At the HSE06+D3 level, rhombohedral BiAs3Te6 [R3m, No. 160] (remark: without spin-orbit coupling) shows a calculated band gap of 0.41 eV.
According to r²SCAN+rVV10, Ge4S9 [Pca21] has a formation energy of -0.36 eV/atom.
According to r²SCAN0, orthorhombic Ca7Mg24SnO32 [Fmmm, No. 69] has a formation energy of -2.86 eV/atom.
According to r²SCAN, gamma-brass Fe2Zn11 has an atomic volume of 13.6 Å3/atom.
According to r²SCAN+rVV10, the tetragonal Ag3BiSe4(100) surface [I-42m, No. 121] has an E_surf of 0.39 J/m^2.
At the r²SCAN level, monoclinic AgMg2InS4 [Cm, No. 8] shows a crystal density of 3.52 g/cc, an energy relative to competing phases of 37 meV per atom and a cohesion energy of 3.64 eV/atom.
At the r²SCAN level, Ti15WSi16 [Cm] shows a net spin moment of 0.00 μB/atom.
At the r²SCAN, against HSE06's band edges level, interstitial N in Ag2AlBS4 [I-4] shows a donor level below the CBM of 2.65 eV, an EA − EV of 1.65 eV and an ionization energy of the deepest defect level, measured from the nearer band edge of 1.58 eV.
According to r²SCAN, the orthorhombic MgZnGe(210) surface [Pnma, No. 62] has a ΔE_ads of undissociated CH4 at the r²SCAN level of -0.07 eV.
According to r²SCAN, the (221) surface of MgZr3N [Pm-3m] has a WF of 3.68 eV.
At the r²SCAN level, BaV3O8 [P21/m] shows a formation energy of -2.81 eV/atom.
According to r²SCAN, tetragonal ordered MgSe0.2S0.8 [I4/mmm, No. 139] has a me* of 0.36 m_0.
According to r²SCAN, Sm2BiO2 [I4/mmm] (remark: 4f moments left out) has a net spin moment of 0.00 μB/atom.
At the HSE06 level, orthorhombic In3AsSe3 [Pmm2, No. 25] shows a calculated band gap of 1.00 eV.
According to r²SCAN, NaTl-type LiCd [Fd-3m, No. 227] has a formation energy of -0.26 eV/atom.
According to r²SCAN, against HSE06's band edges, Li_Cd in rhombohedral ordered Hg0.2Cd0.8S [R3m, No. 160] has a donor level below the CBM of 1.20 eV, an EA − EV of 0.31 eV and an ionization energy of the deepest defect level, measured from the nearer band edge of 0.31 eV.
According to r²SCAN+U ΔSCF, scaled to measurement, orthorhombic KLuZnSe3 [Cmcm, No. 63] has an estimated position of the lowest-energy 4f–5d absorption of trivalent cerium of 2.77 eV.
At the r²SCAN+rVV10 level, hcp Sc [P63/mmc, No. 194] shows a crystal density of 3.02 g/cc, a cohesion energy of 4.21 eV/atom and a DOS at EF of 0.833 per eV per atom. As measured, Sc (P63/mmc) has a density of 2.99 g/cm³ (hexagonal, 298 K) and a cohesive energy of 3.916 eV per atom (enthalpy of atomisation).
At the r²SCAN level, monoclinic Hf2Ti3Ga4 [P21/c, No. 14] shows a crystal density of 8.32 g/cc, an energy relative to competing phases of -10 meV per atom, a cohesion energy of 4.80 eV/atom and a DOS at EF of 0.56 per eV per atom.
At the DD-r²SCANH with spin-orbit coupling level, cubic KBaBiWO6 [F-43m, No. 216] shows a calculated band gap of 3.03 eV.
At the r²SCAN level, ZnBe31O32 [Fmm2] shows an atomic volume of 7.2 Å3/atom.
According to r²SCAN+rVV10, monoclinic ordered CuGa0.5Al0.5SeS [C2, No. 5] has a net spin moment of 0.00 μB/atom.
According to r²SCAN, triclinic Fe3Al2Si3 [P-1, No. 2] has a rigidity modulus of 132 GPa and an E of 321 GPa. Measurements on Fe3Al2Si3 (P-1) find a shear modulus of 102 GPa (polycrystal, 98% dense, ultrasonic sound velocities) and a Young's modulus of 249 GPa (polycrystal, 98% dense, ultrasonic sound velocities).
At the r²SCAN level, orthorhombic Ca2In3Sn3 [Pmmm, No. 47] shows a net spin moment of 0.00 μB/atom.
According to r²SCAN, tetragonal Mg3Rh5B2 [P4/mbm, No. 127] has a rigidity modulus of 82 GPa and an E of 211 GPa.
According to r²SCAN, Ta2W3Mo4 [P-3m1] has a rigidity modulus of 126 GPa and an E of 328 GPa.
At the r²SCAN level, P at infinite dilution in orthorhombic CoB [Pnma, No. 62] shows a heat of solution of phosphorus on the cobalt sublattice of 3.85 eV, a heat of solution of phosphorus on the cobalt sublattice at the solubility limit of 4.84 eV and a relaxation volume of P on the Co site of 4.1 Å3.
At the r²SCAN level, the delta-Ni3Sb(100) surface (no spin) shows a WF of 4.72 eV.
According to r²SCAN, trigonal La3Bi2S [P-3m1, No. 164] has a net spin moment of 0.00 μB/atom.
At the r²SCAN level, trigonal W2Al [P-3m1, No. 164] shows a rigidity modulus of 106 GPa and an E of 277 GPa.
According to r²SCAN+rVV10, orthorhombic Na2AuAs [Cmcm, No. 63] has a formation energy of -0.57 eV/atom.
According to r²SCAN, rhombohedral KPrO2 [R-3m, No. 166] has a formation energy of -2.79 eV/atom.